DFT results

Measurements on In (I4/mmm) find a volume of 26.02 Å³/atom (diffraction). When In in Pm-3m is calculated with PET-MAD-S 1.6 (machine-learned potential), the volume is 27.7 Å³/atom. We ran DFT-PBE on InScO3 in P63/mmc and found that its volume is 13.2 Å³/atom.